rhombohedral Cl12 Cs4 Ge1 Ti1 in #166, at 8 gigapascals by DFT (PBE) -> V/N 23.7 Å^3/atom
rhombohedral Ga1 Na1 O2 in #166 by PET-OMat-S (machine-learned potential) -> V/N 10.7 Å^3/atom [experiment: Ga1 Na1 O2 (Pna21): volume = 13.12 Å³/atom (diffraction)]